First-principles data

1. Heusler Co2ZrAl: r2SCAN theoretical band gap 0.00 eV
2. Ti2NbSi (space group Cmcm): r2SCAN theoretical band gap 0.00 eV
3. K2LiGaF6 (space group Fm-3m): HSE06 theoretical band gap 9.03 eV
4. chalcopyrite CuAlSe2: HSE06 theoretical band gap 2.28 eV; vs lab value: band gap = 2.61 eV (diffuse reflectance)
5. scheelite-type CaMoO4 (space group I4_1/a, tetragonal): r²SCAN+rVV10 theoretical band gap 3.78 eV; vs lab value: band gap = 4.76 eV (single crystal, optical absorption edge)
6. CsErZnTe3 (space group Cmcm): HSE06+D3 (remark: 4f levels left out) theoretical band gap 1.95 eV; vs lab value: band gap = 2.12 eV (approximate value)
7. B2 MgPd: r2SCAN theoretical band gap 0.00 eV
8. Sr4Bi3 (space group I-43d, cubic): r2SCAN theoretical band gap 0.00 eV
9. K2SnAs2Se6 (space group P-3, trigonal): HSE06 theoretical band gap 1.35 eV
10. Co3Ga2Sb2 (space group Immm): r2SCAN theoretical band gap 0.00 eV
11. Ba2NbO3N (space group Pnma, orthorhombic): HSE06 theoretical band gap 4.16 eV
12. BaLaMgRuO6 (space group R3, rhombohedral): HSE06 theoretical band gap 2.45 eV
13. NdNb2O6F (space group Imma, orthorhombic): r2SCAN (remark: 4f levels left out) theoretical band gap 2.94 eV
14. zinc-blende BeS (space group F-43m, cubic): HSE06 theoretical band gap 4.07 eV; vs lab value: band gap = 5.5 eV
15. Rb2Ba6Sb5HO (space group I4/mcm): HSE06 theoretical band gap 1.48 eV
16. Sr2Nb2O7 (space group Cmc2_1, orthorhombic): G0W0 with spin-orbit coupling theoretical band gap 4.57 eV; vs lab value: band gap = 3.9 eV (layered perovskite)